Calculated properties

When hexagonal hafnium monocarbide (HfC) (#186) is calculated with DFT-HSE06, the theoretical E_gap is 0.00 eV.
When a sheet of rhombohedral WSSe (#160) (1L nanosheet) is calculated with DFT (LDA), the theoretical E_gap is 1.85 eV. As measured, WSSe (R3m) has an optical gap of 1.84 eV (film, 1 layer, photoluminescence band centre).